In the lab, Pt5Se4 (P21/c) shows a volume of 18.35 Å³/atom (diffraction). With HSE06, we obtain for Pt5Se4 (space group P21/c) a cell volume per atom of 18.5 Å³ per atom.
With LDA, we obtain for hexagonal ReB4 (space group P63/mmc, No. 194) a cell volume per atom of 7.8 Å³ per atom.
With MS2, we obtain for Mo2BC (space group Cmcm) a cell volume per atom of 10.2 Å³ per atom.
When Ba2GdInSe5 (Cmc21) is measured, the volume is 29.57 Å³/atom (153 K, diffraction). With r2SCAN+D3, we obtain for orthorhombic Ba2GdInSe5 (space group Cmc21, No. 36) a cell volume per atom of 29.9 Å³ per atom.
As measured, CdP4 (P21/c) has a volume of 20.67 Å³/atom (diffraction). Calculations on CdP4 (space group P21/c) with r2SCAN0 yield a cell volume per atom of 20.5 Å³ per atom.
With revPBE, we obtain for Heusler Ni2HfAl a cell volume per atom of 14.4 Å³ per atom.
In experiments on HfPd3 (P63/mmc), the volume is 15.57 Å³/atom (diffraction). Calculations on D024 HfPd3 (space group P63/mmc) with BLYP yield a cell volume per atom of 17.0 Å³ per atom.
Calculations on Pd2ZrIn (space group Fm-3m) with PET-MAD (a learned potential that was trained on r2SCAN), at its own relaxed structure and not DFT's yield a cell volume per atom of 17.8 Å³ per atom.